DFT results

Q: What does HSE06 give for LiHf2Ti (space group P4/mmm)?
A: The theoretical band gap is 0.0 eV.

Task: estimate the PBEsol result for monoclinic In4NSbAs2 (space group Pm).
Answer: ΔH_f 0.0 eV atom⁻¹

Task: estimate the r2SCAN result for high-temperature Ru2Ge3 ((001)-plane biaxial strain: +3%, cell clamped out of plane).
Answer: mean distance to the closest neighbouring atom 2.462 Å, shortest bond length from Ru to its first coordination sphere 2.436 Å and longest center-to-vertex distance in the Ru coordination polyhedron 2.745 Å

Task: estimate the r2SCAN result for orthorhombic Mn2Co3Al (space group Cmmm) ((100) biaxial strain, ε = +0.75%) (remark: without LO-TO splitting).
Answer: highest-frequency Γ mode without LO–TO splitting 375 1/cm

Task: estimate the PBE0 result for orthorhombic YGaAl3N5 (space group Imm2) ((100) biaxial strain, ε = +1%).
Answer: theoretical min. direct gap 3.946 eV

Task: estimate the r2SCAN+D4 result for wurtzite ZnSe (space group P63mc).
Answer: mean atomic volume 22 Å3/atom
In experiments on it, the volume is 22.39 Å³/atom (diffraction).

Q: What does r2SCAN give for rhombohedral YAuS2 (space group R-3m)?
A: The mean atomic volume is 27 Å3/atom.

Q: What does PBEsol give for rhombohedral CsAuH2 (space group R-3m) (remark: doubtful: it relaxed to a cell whose proportions differ from the given one's by over 8%)?
A: The CBM effective mass is 0.55 m_0.

Task: estimate the r2SCAN+SOC result for tetragonal MnAl2 (space group P4/mmm).
Answer: average DOS within approximately ±0.2 eV of the Fermi level 0.452 states/eV per atom, maximum atom-resolved spin moment 2.260 μB and magnitude of the largest atomic orbital magnetic moment 0.004 μB

Task: estimate the r2SCAN result for Ni2CuIn (space group I-4m2).
Answer: theoretical density 9.486 g cm⁻³, mean distance to the closest neighbouring atom 2.625 Å, a-axis length 3.759 Å, c lattice constant 7.329 Å and ⟨d_NN⟩ (In site, 12-fold coordination) 2.636 Å

Task: estimate the HSEsol result for rhombohedral RbCrF6 (space group R-3) ((0001) biaxial strain, ε = -3.6%) (remark: without LO-TO splitting).
Answer: highest-frequency Γ mode without LO–TO splitting 703 1/cm

Q: What does r2SCAN give for cubic Ag2LiRhH6 (space group Fm-3m)?
A: The direction-averaged optical dielectric constant is 6.231, the long-wavelength refractive index n_∞ averaged over polarisation directions is 2.496 and the refractive index difference n_e − n_o is 0.000.

Q: What does r2SCAN give for rhombohedral PdPtF6 (space group R-3) (+1% [0001] uniaxial strain, lateral dimensions fixed)?
A: The average DOS within approximately ±0.2 eV of the Fermi level is 1.083 states/eV per atom.

Q: What does MACE-MPA-0 (machine-learned potential) give for alpha-SrSiO3 ((001)-plane biaxial strain: +3.6%, cell clamped out of plane)?
A: The E_strain is 17.12 meV per atom and the average in-plane stress (tensile positive) is 4.500 GPa.

Task: estimate the r2SCAN result for cubic NaTaF6 (space group Fm-3m).
Answer: mean atomic volume 18 Å3/atom

Task: estimate the Stillinger-Weber (force field) result for trigonal ordered ZnS0.25Se0.25Te0.5 (space group P3m1).
Answer: mean atomic volume 25 Å3/atom

Q: What does PBEsol+SOC give for trigonal Ce2O2Se (space group P-3m1) (in the Ce2O2S lattice)?
A: The average DOS within approximately ±0.2 eV of the Fermi level is 2.091 states/eV per atom, the maximum atom-resolved spin moment is 0.758 μB and the magnitude of the largest atomic orbital magnetic moment is 0.584 μB.

Q: What does HSE06 give for tetragonal TiCu3Al2 (space group P4/mmm) (remark: without LO-TO splitting)?
A: The highest-frequency Γ mode without LO–TO splitting is 285 1/cm.

Q: What does PBEsol+SOC give for tetragonal NbFe2 (space group I4/mmm)?
A: The net magnetic moment μ is 1.2 Bohr magnetons per atom.

Q: What does r2SCAN give for orthorhombic TaGe (space group Pnma)?
A: The average DOS within approximately ±0.2 eV of the Fermi level is 0.662 states/eV per atom.

Task: estimate the HSE06 result for monoclinic PtAuBi3 (space group P2_1/m) (in the NiAuBi3 lattice).
Answer: theoretical band gap 0.0 eV

Q: What does PBE0 give for trigonal ScIn2N3 (space group P-3m1) ((0001)-plane biaxial strain: -1.5%, cell clamped out of plane)?
A: The theoretical min. direct gap is 3.070 eV.

Q: What does optB88-vdW give for orthorhombic PbSn3Se4 (space group Cmmm)?
A: The ΔH_f is -0.6 eV atom⁻¹.

Q: What does PET-OMat-S (machine-learned potential) give for cubic KBaSb (space group F-43m)?
A: The mean atomic volume is 47 Å3/atom.

Q: What does PBEsol give for hexagonal CuIn (space group P6_3/mmc) (uniaxially strained by +3% along [1-100])?
A: The mean atomic volume is 18 Å3/atom.

Task: estimate the PBEsol result for Zr2Mo3Al (space group R-3m).
Answer: incompressibility 177 GPa

Task: estimate the r2SCAN result for tetragonal LiAg3I4 (space group I-42m) ((001) biaxial strain, ε = +1%).
Answer: ε(0) 6

Q: What does PBEsol give for BaCa8As5P (space group P1)?
A: The theoretical band gap is 1.3 eV.

Task: estimate the r2SCAN+SOC result for tetragonal SrMgAu2 (space group P4/mmm) (in the CaMgAu2 lattice).
Answer: average DOS within approximately ±0.2 eV of the Fermi level 0.433 states/eV per atom

Task: estimate the r2SCAN result for trigonal Ga2AlSb3 (space group P3m1) (remark: without LO-TO splitting).
Answer: highest-frequency Γ mode without LO–TO splitting 329 1/cm

Task: estimate the LDA result for cubic SrLaAuGa (space group F-43m).
Answer: ΔH_f -0.6 eV atom⁻¹

Task: estimate the PBEsol result for orthorhombic ordered Mg0.5Cd0.25Zn0.25Te0.5Se0.5 (space group Pmm2) (remark: doubtful).
Answer: ε(0) 9